GGA-PBE predicts that RuCoNiSi6 (Imm2, no. 44) has a unit-cell parameter a of 3.812 angstrom, a unit-cell edge length b of 5.595 angstrom, a c-axis length of 11.58 angstrom, a ρ_calc of 5.205 g/cm3 and a mean nearest-neighbour distance of 2.339 angstrom. PBE+D3(BJ) gives Mo2S3Se (P3m1, no. 156) a unit-cell parameter a of 3.180 angstrom, a c-axis length of 12.24 angstrom, a ρ_calc of 5.684 g/cm3 and a mean nearest-neighbour distance of 2.422 angstrom. GGA-PBEsol gives 2H-CuInO2 (P63/mmc, no. 194) a unit-cell parameter a of 3.309 angstrom, a c-axis length of 11.51 angstrom, a ρ_calc of 6.404 g/cm3 and a mean nearest-neighbour distance of 1.910 angstrom. GGA-PBE gives C54 TiSi2 a unit-cell parameter a of 4.804 angstrom, a unit-cell edge length b of 8.265 angstrom, a c-axis length of 8.569 angstrom, a ρ_calc of 4.062 g/cm3, a mean nearest-neighbour distance of 2.543 angstrom and a min. Ti–1NN distance of 2.559 angstrom. When it is measured, a = 4.8, b = 8.27, c = 8.55 Å (quoted from Rosenkranz and Frommeyer, on the paper's own axes) and the density is 4.1 g/cm³. GGA-PBEsol gives Sr2AlTaO6 (P4/mmm, no. 123) ((001) plane strained biaxially by +2%) a unit-cell parameter a of 4.003 angstrom, a c-axis length of 7.700 angstrom, a ρ_calc of 6.450 g/cm3, a mean nearest-neighbour distance of 2.088 angstrom, a min. Ta–1NN distance of 1.945 angstrom and a maximum first-shell bond length around tantalum of 2.001 angstrom. GGA-PBEsol gives Ta2TiC3 (P-3m1, no. 164) (uniaxial strain ∥ [0001]: -3%) a unit-cell parameter a of 3.139 angstrom, a c-axis length of 7.368 angstrom, a ρ_calc of 11.77 g/cm3, a mean nearest-neighbour distance of 2.183 angstrom, a min. C–1NN distance of 2.170 angstrom and a maximum first-shell bond length around carbon of 2.212 angstrom. GGA-PBEsol gives SrAg4SbBi (R3m, no. 160) a unit-cell parameter a of 4.723 angstrom, a c-axis length of 25.06 angstrom, a ρ_calc of 8.745 g/cm3 and a mean nearest-neighbour distance of 2.902 angstrom. PBE+U gives Mn2SbO5 (P-1, no. 2) a unit-cell parameter a of 5.036 angstrom, a unit-cell edge length b of 6.681 angstrom and a c-axis length of 7.253 angstrom. PBE+D3(BJ) gives Ga8Se7S (P3m1, no. 156) ((0001) plane strained biaxially by -1%) a unit-cell parameter a of 3.714 angstrom, a c-axis length of 31.75 angstrom, a ρ_calc of 5.002 g/cm3, a mean nearest-neighbour distance of 2.442 angstrom, a min. Ga–1NN distance of 2.379 angstrom and a maximum first-shell bond length around gallium of 2.461 angstrom. PBE+U predicts that TlMnTaO4 (P4322, no. 95) has a unit-cell parameter a of 6.852 angstrom and a c-axis length of 8.817 angstrom. GGA-PBEsol gives GaAl3As4 (Amm2, no. 38) ((100) plane strained biaxially by +2.4%) a unit-cell parameter a of 3.966 angstrom, a unit-cell edge length b of 8.223 angstrom, a c-axis length of 11.61 angstrom, a ρ_calc of 3.950 g/cm3, a mean nearest-neighbour distance of 2.473 angstrom and a min. As–1NN distance of 2.473 angstrom. GGA-PBEsol gives MgAs2O6 (P42/mnm, no. 136) a unit-cell parameter a of 4.455 angstrom, a c-axis length of 8.661 angstrom, a ρ_calc of 5.220 g/cm3 and a mean nearest-neighbour distance of 1.867 angstrom. GGA-PBE gives YSc2InN4 (I-4m2) a unit-cell parameter a of 4.679 angstrom, a c-axis length of 9.338 angstrom, a ρ_calc of 5.681 g/cm3, a mean nearest-neighbour distance of 2.264 angstrom, a min. Sc–1NN distance of 2.221 angstrom and a maximum first-shell bond length around scandium of 2.342 angstrom. GGA-PBEsol gives BaLaFe2O6 (Fm-3m) (-1% uniaxial strain along [111]) a unit-cell parameter a of 7.686 angstrom, a ρ_calc of 7.081 g/cm3, a mean nearest-neighbour distance of 2.078 angstrom, a min. La–1NN distance of 2.706 angstrom, a maximum first-shell bond length around lanthanum of 2.729 angstrom and an average transverse strain of 0.248 %. GGA-PBE gives GeSi2N4 (R3m, no. 160) (uniaxial strain ∥ [0001]: -3%) a unit-cell parameter a of 5.642 angstrom, a c-axis length of 13.43 angstrom, a ρ_calc of 4.975 g/cm3, a mean nearest-neighbour distance of 1.844 angstrom, a min. Si–1NN distance of 1.789 angstrom and a maximum first-shell bond length around silicon of 1.935 angstrom. GGA-PBEsol gives WMoN2 (P63/mmc, no. 194) a unit-cell parameter a of 2.831 angstrom, a c-axis length of 11.43 angstrom, a ρ_calc of 12.88 g/cm3, a mean nearest-neighbour distance of 2.159 angstrom, a min. W–1NN distance of 2.196 angstrom and a maximum first-shell bond length around tungsten of 2.196 angstrom. PBE+D3(BJ) predicts that SnPtS2Se2 (Pm, no. 6) ((001) plane strained biaxially by +4.5%) has a unit-cell parameter a of 6.703 angstrom, a unit-cell edge length b of 3.876 angstrom, a c-axis length of 9.950 angstrom, a ρ_calc of 6.883 g/cm3, a mean nearest-neighbour distance of 2.584 angstrom and a min. Pt–1NN distance of 2.481 angstrom. GGA-PBEsol gives Zn3Bi2S2Cl8 (C2/m) a unit-cell parameter a of 12.36 angstrom, a unit-cell edge length b of 7.188 angstrom, a c-axis length of 8.983 angstrom, a ρ_calc of 4.542 g/cm3, a mean nearest-neighbour distance of 2.541 angstrom and a β angle of the conventional unit cell of 118.2 °. GGA-PBEsol gives LiC (Immm, no. 71) ((001) plane strained biaxially by +1.2%) a unit-cell parameter a of 3.616 angstrom, a unit-cell edge length b of 4.865 angstrom, a c-axis length of 5.285 angstrom, a ρ_calc of 1.354 g/cm3, a mean nearest-neighbour distance of 1.730 angstrom and a min. C–1NN distance of 1.260 angstrom. Experimentally, LiC (Immm) has a = 3.652, b = 4.831, c = 5.434 Å (diffraction, on the paper's own axes). Experimentally, unstrained LiC (orthorhombic, Immm) has a density of 1.3 g/cm³. GGA-PBEsol predicts that Ta3VO10 (Pm, no. 6) has a unit-cell parameter a of 3.885 angstrom, a unit-cell edge length b of 3.783 angstrom, a c-axis length of 12.69 angstrom, a ρ_calc of 6.712 g/cm3, a mean nearest-neighbour distance of 1.847 angstrom and a β angle of the conventional unit cell of 90.14 °. GGA-PBE predicts that NaGaSi2O6 (C2/c) (+0.75% uniaxial strain along [010]) has a unit-cell parameter a of 9.710 angstrom, a unit-cell edge length b of 8.897 angstrom, a c-axis length of 5.339 angstrom, a ρ_calc of 3.709 g/cm3, a mean nearest-neighbour distance of 1.742 angstrom and a min. Ga–1NN distance of 1.947 angstrom. Experimentally, NaGaSi2O6 (clinopyroxene (beta, low-density form), C2/c) has a = 9.544, b = 8.685, c = 5.266 Å (single crystal, 110 K, single-crystal XRD, on the paper's own axes). GGA-PBEsol predicts that GaAlNP (P3m1, no. 156) ((0001) plane strained biaxially by -2%) has a unit-cell parameter a of 3.388 angstrom, a c-axis length of 5.864 angstrom, a ρ_calc of 4.036 g/cm3, a mean nearest-neighbour distance of 2.044 angstrom, a min. P–1NN distance of 2.222 angstrom and a maximum first-shell bond length around phosphorus of 2.377 angstrom. DFT-LDA gives YScAlN3 (P3m1, no. 156) (uniaxial strain ∥ [1-100]: +1.2%) a unit-cell parameter a of 3.182 angstrom, a c-axis length of 7.638 angstrom, a ρ_calc of 5.072 g/cm3, a mean nearest-neighbour distance of 2.187 angstrom, a min. Y–1NN distance of 2.326 angstrom and a maximum first-shell bond length around yttrium of 2.339 angstrom. GGA-PBE predicts that Ga6P3As2Sb (P3m1, no. 156) has a unit-cell parameter a of 4.020 angstrom, a c-axis length of 19.93 angstrom, a ρ_calc of 4.662 g/cm3 and a mean nearest-neighbour distance of 2.435 angstrom.